Simulation summary

| Formula | Space group | System | Method | Remark | Result | experiment |
|---|---|---|---|---|---|---|
| 2H-SnS₂ | P-3m1, no. 164 | +2.4% shear deformation between [0001] and [11-20] | PBEsol on HSE06 bands + spin-orbit coupling | - | mean mobility of electrons over crystal directions at 300 K 52.84 cm²/(V s) | SnS2 (P-3m1): electron mobility = 46 cm²/(V s) (single crystal, 298 K, n-type, vapor transport, annealed 500 C in <1 atm sulfur) |
| Al2CS | P-4m2 | - | PBEsol on HSE06 bands + spin-orbit coupling | - | mean mobility of electrons over crystal directions at 300 K 818.2 cm²/(V s); mobility of electrons within the basal plane at T = 300 K 814.9 cm²/(V s); 300 K electron mobility along the crystallographic c-axis 824.7 cm²/(V s); orientation-averaged mobility of holes at 300 K 173.3 cm²/(V s); μh,ab (300 K) 115.3 cm²/(V s); hole mobility μh along [001] at 300 K 289.2 cm²/(V s) | - |
| ordered chalcopyrite ZnSnP₂ | - | under an applied pressure of 2 GPa | PBEsol on HSE06 bands + spin-orbit coupling | - | mean mobility of electrons over crystal directions at 300 K 1885 cm²/(V s); mobility of electrons within the basal plane at T = 300 K 1945 cm²/(V s); 300 K electron mobility along the crystallographic c-axis 1766 cm²/(V s); orientation-averaged mobility of holes at 300 K 273.9 cm²/(V s); μh,ab (300 K) 280.1 cm²/(V s); hole mobility μh along [001] at 300 K 261.4 cm²/(V s) | ZnSnP2 (I-42d) at ambient pressure: hole mobility = 55 cm²/(V s) (295 K); ZnSnP2 (chalcopyrite, I-42d) at ambient pressure: hole mobility = 55 cm²/(V s) |
| CsLiSe | P-6m2 | - | PBEsol on HSE06 bands + spin-orbit coupling | - | mean mobility of electrons over crystal directions at 300 K 67.78 cm²/(V s); mobility of electrons within the basal plane at T = 300 K 65.88 cm²/(V s); 300 K electron mobility along the crystallographic c-axis 71.57 cm²/(V s) | - |
| Y₂ScInN₄ | P4mm, no. 99 | - | PBEsol on HSE06 bands + spin-orbit coupling | doubtful | mean mobility of electrons over crystal directions at 300 K 184.8 cm²/(V s); mobility of electrons within the basal plane at T = 300 K 276.6 cm²/(V s); 300 K electron mobility along the crystallographic c-axis 1.219 cm²/(V s); 300 K electron mobility averaged within the strain plane 276.6 cm²/(V s); μe at 300 K (⊥ strained plane) 1.219 cm²/(V s); hole mobility μh along [001] at 300 K 20.34 cm²/(V s) | - |
| SnSi₂Ge₃ | I-4m2, no. 119 | ε_[001] = -2%, uniaxial | PBEsol on HSE06 bands + spin-orbit coupling | - | mean mobility of electrons over crystal directions at 300 K 561.8 cm²/(V s); μe along the stress axis at 300 K 27.25 cm²/(V s); mean electron mobility transverse to the applied stress at 300 K 829.1 cm²/(V s); orientation-averaged mobility of holes at 300 K 1559 cm²/(V s); hole mobility along the stress direction at 300 K 1619 cm²/(V s); μp (⊥ stress, avg., 300 K) 1529 cm²/(V s) | - |
| CdInPS | R3m, no. 160 | ε_[0001] = -2.4%, uniaxial | PBEsol on HSE06 bands + spin-orbit coupling | - | mean mobility of electrons over crystal directions at 300 K 1254 cm²/(V s); μe along the stress axis at 300 K 1129 cm²/(V s); mean electron mobility transverse to the applied stress at 300 K 1317 cm²/(V s); orientation-averaged mobility of holes at 300 K 98.85 cm²/(V s); hole mobility along the stress direction at 300 K 33.41 cm²/(V s); μp (⊥ stress, avg., 300 K) 131.6 cm²/(V s) | - |
| NaLi₂P | R3m, no. 160 | - | PBEsol on HSE06 bands + spin-orbit coupling | - | mean mobility of electrons over crystal directions at 300 K 175.2 cm²/(V s); mobility of electrons within the basal plane at T = 300 K 141.0 cm²/(V s); 300 K electron mobility along the crystallographic c-axis 243.6 cm²/(V s); orientation-averaged mobility of holes at 300 K 19.08 cm²/(V s); μh,ab (300 K) 28.50 cm²/(V s); hole mobility μh along [001] at 300 K 0.236 cm²/(V s) | - |
| GaAl₂BN₄ | I-4, no. 82 | - | PBEsol on HSE06 bands + spin-orbit coupling | - | mean mobility of electrons over crystal directions at 300 K 593.6 cm²/(V s); mobility of electrons within the basal plane at T = 300 K 668.8 cm²/(V s); 300 K electron mobility along the crystallographic c-axis 443.2 cm²/(V s); orientation-averaged mobility of holes at 300 K 81.63 cm²/(V s); μh,ab (300 K) 82.23 cm²/(V s); hole mobility μh along [001] at 300 K 80.45 cm²/(V s) | - |
| CdI2-type HfSe₂ | - | biaxially strained by -0.75% in the (0001) plane | PBEsol on HSE06 bands + spin-orbit coupling | - | mean mobility of electrons over crystal directions at 300 K 40.57 cm²/(V s); 300 K electron mobility averaged within the strain plane 50.05 cm²/(V s); μe at 300 K (⊥ strained plane) 21.60 cm²/(V s); orientation-averaged mobility of holes at 300 K 108.2 cm²/(V s); mean in-plane hole mobility at 300 K (plane of strain) 143.2 cm²/(V s); μh (300 K, perpendicular to the strained plane) 38.30 cm²/(V s) | HfSe2 (P-3m1): electron mobility = 1.589 cm²/(V s) (single crystal, Hall mobility, n-type, iodine-transported crystal, Hall effect) |
| CuPt-type InAlP₂ | - | under an applied pressure of 4 GPa | PBEsol on HSE06 bands + spin-orbit coupling | - | mean mobility of electrons over crystal directions at 300 K 342.0 cm²/(V s); mobility of electrons within the basal plane at T = 300 K 316.7 cm²/(V s); 300 K electron mobility along the crystallographic c-axis 392.5 cm²/(V s); orientation-averaged mobility of holes at 300 K 199.8 cm²/(V s); μh,ab (300 K) 264.3 cm²/(V s) | Al0.5In0.5P (alloy, F-43m): electron mobility = 400 cm²/(V s) (1e+17 carriers per cm³, 300 K, n-type, Se-doped) |
| HfSnS₄ | P-3m1, no. 164 | - | PBEsol on HSE06 bands + spin-orbit coupling | - | mean mobility of electrons over crystal directions at 300 K 54.76 cm²/(V s); mobility of electrons within the basal plane at T = 300 K 64.39 cm²/(V s); 300 K electron mobility along the crystallographic c-axis 35.49 cm²/(V s) | - |